Crystal; Symmetry; Case; Method; Remark; V/N [Å³/atom]; observed
NbCoCu; Imma, No. 74; uniaxial [001] strain of -2.4%; PET-OMat-S (machine-learned potential); -; 13; -
La2ScAlO6; P4/mmm, No. 123; at 2 GPa; CHGNet 0.3.0 (machine-learned potential); -; 12; -
ZnTlScO4; R3m; -; PW91; -; 14; -
Bi4Se3Te3; C2/m; -; LDA; -; 31; -
In2GaSe3; C2/m, No. 12; (001) in-plane biaxial strain of -4.5%; LDA; -; 25; -
CdZnSSe; P3m1, No. 156; -; SevenNet-l3i5 (machine-learned potential); -; 25; -
Dy3Ni2Cd9; Immm, No. 71; -; PBE; -; 22; -
ZrV2N3; C2/m, No. 12; -; MACE-MPA-0 (machine-learned potential); -; 10; -
SnSSe; Cm; +2% uniaxial strain along [010]; PET-OMat-S+D3(BJ) (machine-learned potential); -; 24; -
tetragonal perovskite BaTiO3; -; -; LDA; -; 12; volume = 12.81 Å³/atom (298 K, diffraction)
YSc2In3N6; P4mm; P4mm order with 40% unlike pairs; r²SCAN; -; 13; -
ZnRh; Pm-3m, No. 221; -; PET-OMat-S (machine-learned potential); -; 14; -
PdNiSi; P-62m, No. 189; -; PET-OMat-S (machine-learned potential); -; 13; -
In4PAs3; Pmm2, No. 25; -; PBE; -; 29; -
KInClBr; P4mm, No. 99; (100) in-plane biaxial strain of +2%; MACE-MPA-0 (machine-learned potential); -; 32; -
fcc Fe; Fm-3m, No. 225; -; revPBE; not the ground state; 11; volume = 11.89 Å³/atom (diffraction)
ScAgF4; R-3m, No. 166; -; PBE; -; 14; -
ZrMoCN; R3m, No. 160; -; SevenNet-0 (machine-learned potential); -; 11; -
Ti9Nb; P-6m2; at 10 GPa; CHGNet 0.3.0 (machine-learned potential); -; 16; -
W4Se3Te5; P3m1, No. 156; (0001) in-plane biaxial strain of +0.8%; rev-vdW-DF2; -; 24; -
AlB3As2P2; Pmm2, No. 25; -; GFN1-xTB (tight binding); -; 17; -
fluorite-type CoSi2; -; (111) in-plane biaxial strain of -1.5%; r²SCAN; -; 12; unstrained CoSi2 (Fm-3m): volume = 12.87 Å³/atom (diffraction)
β-Hf; -; -; PBEsol; -; 21; Hf (P63/mmc): volume = 22.35 Å³/atom (diffraction)
Fe3Pt4Ni5; Pmmm, No. 47; uniaxial [001] strain of +1.2%; EAM (force field); -; 12; -